Simulation summary

Ti3S2Te4 (P3m1, trigonal) was studied in HSE06+D3(BJ), where its calculated E_gap equals 0.00 eV. In5PSb4 (Cmmm) (at 2 GPa) was studied in HSE06, where its calculated E_gap equals 0.00 eV. In experiments on InGaP2 (alloy, F-43m), the electron mass is 0.092 m_e (film, optically detected cyclotron resonance). Within LDA, CuAu-ordered InGaP2 (P-4m2) is found to have an effective mass of electrons of 0.06 mₑ. Within HSE06, AuSb (P21/m, monoclinic) is found to have a calculated E_gap of 0.00 eV. Cs4Au2BiP (Amm2, orthorhombic) was studied in vdW-DF-cx (remark: doubtful: it includes the strain energy of another functional's geometry), where its E_f equals -0.47 eV per atom. Within HSE06, Fe3Co3Pt2 (Fmmm, orthorhombic) (-2.25% biaxial strain in the (010) plane) (remark: doubtful: the cells may be in different spin or electronic states, so their differences needn't come from the stated change) is found to have a net spin moment of 1.97 μ_B/atom. V3Mo3Sb2 (R32, rhombohedral) was studied in SevenNet-l3i5 (machine-learned potential), where its Voigt–Reuss–Hill shear modulus equals 48.71 GPa, its Young's modulus E in the Hill approximation equals 134.6 GPa, its C11 equals 250.3 GPa, its C12 equals 159.4 GPa, its C13 equals 156.8 GPa and its C33 equals 255.0 GPa. CoNi2Al3 (P4/mmm, tetragonal) was studied in r²SCAN, where its average DOS within approximately ±0.2 eV of the Fermi level equals 0.440 states/eV per atom, its Voigt–Reuss–Hill shear modulus equals 97.65 GPa, its Young's modulus E in the Hill approximation equals 248.8 GPa, its C11 equals 281.2 GPa, its C12 equals 122.7 GPa and its C13 equals 153.6 GPa. W2Ru5Co (Amm2) was studied in r²SCAN, where its B0 equals 327 GPa. La2YSnSb (Pmc21) was studied in PBEsol, where its E_f equals -0.94 eV per atom. Ti4S5Se2Te (P3m1) was studied in LDA, where its average DOS within approximately ±0.4 eV of the Fermi level equals 0.639 states/eV per atom. Experiment gives NbNi2Sn (Fm-3m) a density of 9.34 g/cm³ (AlCu2Mn type, powder, X-ray density) and a = 6.156 Å (diffraction). Within r²SCAN, L21 NbNi2Sn is found to have a calculated density of 9.399 g/cm3, an average nearest-neighbour interatomic distance of 2.663 Å, a unit-cell edge length a of 6.149 Å and a mean distance between the niobium site and the 8 closest atoms of 2.663 Å. Al3Ga4N4As3 (Imm2, orthorhombic) was studied in PBEsol, where its E_f equals -0.36 eV per atom. Within r²SCAN, CaNiO (P42/mmc) (on the lattice of CaNiN) (remark: doubtful: a control may not isolate what it is meant to, or may not be quite as described) is found to have a C13 of 40.91 GPa. Mg2Y3Sn (P-3m1, trigonal) (+2.4% biaxial strain in the (0001) plane) was studied in PBEsol, where its average DOS within approximately ±0.2 eV of the Fermi level equals 0.760 states/eV per atom, its elastic strain energy equals 12.11 meV atom⁻¹ and its half-trace of the in-plane stress tensor (compression negative) equals 3.035 GPa. Experimentally, W (Im-3m) has a shear modulus of 160.6 GPa (bcc), a Young's modulus of 407 GPa (wire), a C11 of 521 GPa (single crystal) and a C12 of 204.53 GPa (bcc, single crystal, 300 K). tungsten (W) (Im-3m, cubic) was studied in PBEsol, where its average DOS within approximately ±0.2 eV of the Fermi level equals 0.463 states/eV per atom, its mean carrier speed at the Fermi energy equals 8.083 10⁵ m/s, its Voigt–Reuss–Hill shear modulus equals 156.9 GPa, its Young's modulus E in the Hill approximation equals 405.0 GPa, its C11 equals 547.4 GPa and its C12 equals 210.3 GPa. Within PET-OMat-S (machine-learned potential), Mn2Zr2CSi2 (I4/mmm, tetragonal) is found to have a B0 of 155 GPa. FeAsP (P2/m, monoclinic) was studied in B1WC, where its calculated min. direct gap equals 1.641 eV. CaGeSe2O8 (R-3m) was studied in RPA@r2SCAN, where its E_f equals -1.22 eV per atom. Within HSE06, La4Cu4O4SSe3 (P4mm, tetragonal) (+0.8% uniaxial strain along [110]) is found to have an effective mass of electrons of 0.48 mₑ. Within PET-OMAD-S (machine-learned potential), SbAlP2 (P-4m2, tetragonal) (at 2 GPa) is found to have a volume of 23.3 Å³ per atom. CsHN2MoO9 (P21/c, monoclinic) was studied in PET-OMat-S (machine-learned potential), where its Voigt–Reuss–Hill shear modulus equals 3.06 GPa, its Young's modulus E in the Hill approximation equals 7.96 GPa, its Poisson's ratio νH in the Hill approximation equals 0.302, its polycrystalline P-wave velocity equals 2.028 km/s, its polycrystalline shear wave velocity equals 1.081 km/s and its Debye temperature from elastic wave velocities equals 136.6 K. zinc-blende beryllium sulfide (F-43m, cubic) (+1.5% biaxial strain in the (111) plane, other dimensions held) was studied in r²SCAN, where its orientationally averaged effective hole mass (harmonic average) equals 0.494 mₑ, its elastic strain energy equals 4.768 meV atom⁻¹ and its half-trace of the in-plane stress tensor (compression negative) equals 3.545 GPa. Within PBEsol, ordered HgSn0.5Si0.5P2 (I-4, tetragonal) (on the lattice of Hg2GeSiP4) is found to have a Voigt–Reuss–Hill shear modulus of 34.49 GPa, a Young's modulus E in the Hill approximation of 92.81 GPa, a C11 of 133.5 GPa, a C12 of 82.51 GPa and a C13 of 86.95 GPa. Within SevenNet-l3i5 (machine-learned potential), ordered Sn2PbS1.5Te1.5 (P2/m, monoclinic) is found to have a volume of 30.1 Å³ per atom. Within r²SCAN, Sn4Ge7C5 (Pm, monoclinic) is found to have a volume of 18.6 Å³ per atom. CaAlF6 (Fm-3m, cubic) was studied in r2SCAN-L, where its E_f equals -3.28 eV per atom. Al2FeCu2 (I4/mmm, tetragonal) was studied in PBEsol, where its average DOS within approximately ±0.2 eV of the Fermi level equals 0.432 states/eV per atom. Within r2SCAN+rVV10, Cr5B3 (I4/mcm, tetragonal) (-1.5% biaxial strain in the (001) plane) is found to have an average DOS within approximately ±0.4 eV of the Fermi level of 0.751 states/eV per atom. LiAg2 (Fd-3m, cubic) was studied in SevenNet-0 (machine-learned potential), where its volume equals 20.3 Å³ per atom. BiOF (R-3m) (+1.5% shear strain between [1-100] and [0001]) was studied in rVV10 (remark: doubtful), where its orientationally averaged effective hole mass (harmonic average) equals 1.658 mₑ. Within PBEsol, KTiF2Cl2 (P4/mmm, tetragonal) is found to have an E_f of -2.55 eV per atom.